Simulation summary

Ag15Be8CuGe8O32 (C2)
functional: HSE06 hybrid DFT
volume per atom: 11.8 A^3/atom

AgAlBe2Te4 (I-42m)
functional: HSE06 hybrid DFT
theoretical smallest direct band-gap energy Eg,dir: 2.68 eV
bandgap calculated with spin–orbit coupling (SOC): 2.16 eV

Pd20Sb7 (R-3)
functional: r2SCAN meta-GGA
theoretical band-gap energy: 0.00 eV

GeMo2Si5W (Cmmm)
functional: r2SCAN meta-GGA
ρ_calc: 7.96 g/cm³
energy relative to competing phases: 27 meV per atom
cohesive energy (E_coh): 5.49 eV atom⁻¹
electronic density of states at the Fermi level N(EF): 0.07 per eV per atom

AuKO5Y2 (P4/mbm)
functional: HSE06 hybrid DFT
theoretical band-gap energy: 3.06 eV

GeNa2O24P6Sb2Sr (C2/c)
functional: DFT (PBEsol)
ρ_calc: 3.66 g/cm³

Ca2O5Tl2 (Cmc21), (131)-oriented surface
functional: r2SCAN meta-GGA
specific surface energy: 0.77 J m-2

GdNaNi12O32Zn6 (P1)
functional: r2SCAN+U
shear modulus G: 53 GPa
elastic modulus (E): 144 GPa

As2Ca4CsNaSi (P2/m)
functional: r2SCAN meta-GGA
ρ_calc: 2.66 g/cm³
cohesive energy (E_coh): 3.11 eV atom⁻¹

B2 CoHf (Pm-3m)
functional: OFR2
ΔEf: -0.44 eV atom⁻¹
lab value: formation enthalpy -0.4436 eV/atom (298 K, direct synthesis calorimetry)

LaRhO3 (Pnma)
functional: r2SCAN+rVV10
volume per atom: 12.4 A^3/atom
lab value: volume 12.43 Å³/atom (294 K, diffraction)

CsO6TaTe (P4122)
functional: r2SCAN meta-GGA
magnetic moment: 0.00 μB/atom

Ag2In2Se3S (C2)
functional: HSE06 hybrid DFT
theoretical band-gap energy: 1.17 eV

Bi7Se11 (R-3m)
functional: r2SCAN+rVV10
shear modulus G: 13 GPa
elastic modulus (E): 36 GPa

wurtzite InN (P63mc)
functional: r2SCAN+rVV10
volume per atom: 15.5 A^3/atom
lab value: volume 15.39 Å³/atom (diffraction)

Zr2CoAl3 (R-3m)
functional: r2SCAN meta-GGA
maximum magnetic moment on an individual atom: 1.52 μ_B
Js: 0.00 T
absolute spin polarisation at the Fermi level: 0.00 %
energy of the lowest non-ferromagnetic order relative to the ferromagnetic state: -43 meV per magnetic atom

CsTa68S8 (P4/mmm)
functional: DFT (PBEsol)
magnetic moment: 0.00 μB/atom

SrLa3Al4O12 (R-3m), neutral O vacancy
functional: r2SCAN meta-GGA
change in net magnetic moment per vacancy: 0.00 μ_B

Ni3Pt4 (R3)
functional: r2SCAN meta-GGA
ρ_calc: 16.70 g/cm³
energy relative to competing phases: 47 meV per atom
cohesive energy (E_coh): 5.32 eV atom⁻¹
electronic density of states at the Fermi level N(EF): 0.97 per eV per atom

AsCaCr4LiMg4O24Si5 (C2), neutral O vacancy defect, in the oxygen-rich limit
functional: r2SCAN+U
formation enthalpy: 2.82 eV

NiPd (R-3m)
functional: r2SCAN meta-GGA
volume per atom: 13.0 A^3/atom

PdAl4F15 (C2/c)
functional: r2SCAN meta-GGA
shear modulus G: 58 GPa
elastic modulus (E): 126 GPa

Co3Ni2O8 (C2/m), neutral O vacancy defect
functional: r2SCAN meta-GGA
change in net magnetic moment per vacancy: 2.31 μ_B

rhombohedral alite (Ca3O5Si)
functional: an estimate of Ce³⁺'s light (r2SCAN+U ΔSCF and a learned potential's force constants, scaled to measurement)
estimated Ce³⁺ 5d→4f emission energy: 2.50 eV